In the lab, NbS2 (2H, P63/mmc) shows a band gap of 0 eV (a metal, no gap). Within r²SCAN+D3(BJ)-ATM, 3R-NbS2 (R3m) is found to have a calculated Eg of 0.0 eV. Within WC, Sn2SeTe (Pmm2) (on the lattice of Pb2SeTe) is found to have a calculated Eg of 0.0 eV. Within HISS, ZnCrF6 (No. 148) (-1.2% uniaxial strain along [0001]) is found to have a calculated Eg of 4.5 eV. Ni2AgAu (No. 10) was studied in PBEsol+DMFT, where its calculated Eg equals 0.0 eV. Si2SeS2 (Cc) was studied in HSE06 hybrid DFT, where its calculated Eg equals 2.8 eV. Within PBEsol+DMFT, Ta3TiC4 (No. 47) is found to have a calculated Eg of 0.0 eV. FeGa2Te4 (P-42m) (-2.4% uniaxial strain along [001]) was studied in TM (remark: not the ground state), where its calculated Eg equals 0.0 eV. Within GW (G0W0@r²SCAN), Ba3Hf2O7 (No. 139) (-0.75% biaxial strain in the (100) plane) is found to have a calculated Eg of 5.1 eV. Rb2ZnCl4 (No. 139) was studied in B3LYP, where its calculated Eg equals 5.0 eV. In experiments on unstrained CuInS2 (chalcopyrite, I-42d), the band gap is 1.53 eV (300 K). Within HSEsol, chalcopyrite CuInS2 (I-42d) (+1.5% biaxial strain in the (001) plane) is found to have a calculated Eg of 1.0 eV. In the lab, TiAl3 (phase not stated) shows a band gap of 0 eV (metallic, no gap). Within HSEsol, L12 TiAl3 (No. 221) is found to have a calculated Eg of 0.0 eV. Be2HgZn3Te6 (P3m1) was studied in PBEsol0, where its calculated Eg equals 2.1 eV. YCo3NiSn (No. 10) was studied in HSE06 hybrid DFT, where its calculated Eg equals 0.0 eV. CrGa2S4 (No. 164) was studied in TM, where its calculated Eg equals 0.0 eV. Within WC, TiSiO4 (I-4) (+3% biaxial strain in the (001) plane) is found to have a calculated Eg of 3.7 eV. Within evGW0@r²SCAN, SbSe2S3F (No. 1) is found to have a calculated Eg of 1.6 eV. As measured, ScNbO4 (P2/c) has an optical gap of 4.8 eV (from a fit with excitons, not a Tauc plot, at room temperature, by diffuse reflectance, on a powder). Within WC, ScNbO4 (No. 13) (on the lattice of AlNbO4) is found to have a calculated Eg of 3.3 eV. Within HSE06 hybrid DFT, RuPb2 (No. 140) (at 4.5 GPa) is found to have a calculated Eg of 0.0 eV. PbSc2RuO6 (No. 146) (-1% biaxial strain in the (0001) plane) was studied in DFT-LDA, where its calculated Eg equals 0.0 eV. MgZnSSe (No. 123) was studied in HSE06 hybrid DFT, where its calculated Eg equals 0.0 eV. Within B3LYP, Cu2GeSSe2 (No. 36) (+1.2% biaxial strain in the (010) plane) is found to have a calculated Eg of 1.1 eV. Within DFT-LDA, ScRhCuZn (No. 216) is found to have a calculated Eg of 0.0 eV. SrIrRhS6 (No. 149) was studied in HISS (remark: doubtful: it relaxed to a cell whose proportions differ from the given one's by over 8%), where its calculated Eg equals 0.0 eV. KNa2ZnH5 (Immm) (-1.5% biaxial strain in the (001) plane) was studied in DFT (PBEsol), where its calculated Eg equals 0.7 eV.